Calculated properties

CaMg3Ge4As8 [P-4] / r2SCAN+rVV10 / volume: 25.2 Å³ per atom
TlBi2 [P-3m1] / optB86b-vdW / volume: 34.4 Å³ per atom
ordered Hg0.5Zn0.5SiAs2 [I-42m] / r2SCAN / volume: 22.7 Å³ per atom
CsAg2TaTe3Se [Ama2] / PBEsol / volume: 33.6 Å³ per atom
GeRuSe [Pmn21] / r2SCAN+rVV10 / volume: 17.1 Å³ per atom
HfRe2B [Cmcm] / r2SCAN / volume: 13.8 Å³ per atom
CuAg2Ge2Si3P6 [I-42m] / r2SCAN / volume: 18.4 Å³ per atom
YCuSeS [P3m1] / r2SCAN / volume: 21.5 Å³ per atom
Ga4NbO8 [C2/m] / r2SCAN / volume: 11.5 Å³ per atom
SiAs (silicon arsenide) [P21/m] / r2SCAN / volume: 24.9 Å³ per atom
CaMg4PdAl [Cmcm] / r2SCAN / volume: 21.5 Å³ per atom
SnB12Cl12 [R3] / r2SCAN / volume: 21.8 Å³ per atom
CaIn3Se4 [Pm-3m] / r2SCAN+rVV10 / volume: 25.1 Å³ per atom
chalcopyrite BeSnAs2 / HSE06+D3 / volume: 21.2 Å³ per atom
Cr2TiO5 [C2/c] / r2SCAN+U / volume: 10.2 Å³ per atom
Li2Ca8O9 [P-3m1] / r2SCAN / volume: 12.9 Å³ per atom
TaO(AsO4) [C2] / r2SCAN / volume: 12.4 Å³ per atom
Y4CuGa12 [Im-3m] / r2SCAN / volume: 18.5 Å³ per atom
CaTi2O5 [Cmcm] / r2SCAN / volume: 11.7 Å³ per atom
BeCl2 [P42/nmc] / r2SCAN+rVV10 / volume: 19.3 Å³ per atom [expt.: BeCl2 (Ibam): volume 22.58 Å³/atom (diffraction)]
AgAlTe3 [Pnma] / r2SCAN / volume: 30.7 Å³ per atom
Cd2Ga4SiP4S4 [P-4] / r2SCAN / volume: 21.5 Å³ per atom
Sc6In2O [Fm-3m] / r2SCAN / volume: 20.1 Å³ per atom
MnPtO4 [P21212] / r2SCAN+U / volume: 9.9 Å³ per atom
weberite-type Y3TaO7 [C2221] / r2SCAN / volume: 13.3 Å³ per atom [expt.: volume 13.17 Å³/atom (diffraction)]
BeAs [I4/mmm] / r2SCAN / volume: 18.0 Å³ per atom
NaCaTiTaO6 [P-1] / r2SCAN / volume: 11.4 Å³ per atom
TiCl2 (titanium dichloride) [Cmcm] / r2SCAN+U+rVV10 / volume: 21.7 Å³ per atom
ordered Ba2GaTa0.125Nb0.875O6 [Fm-3m] / r2SCAN / volume: 13.1 Å³ per atom
HfTa4MoAs6 [P3m1] / r2SCAN / volume: 17.5 Å³ per atom
double perovskite Ca2FeWO6 / r2SCAN+U / volume: 11.8 Å³ per atom
YGe3 [Cmmm] / r2SCAN / volume: 20.7 Å³ per atom